revTPSS predicts that PtFe in Pm-3m (remark: not the ground state) has a volume per atom of 13.8 Å³/atom. Measurements on PtFe (P4/mmm) find a volume of 13.80 Å³/atom (diffraction).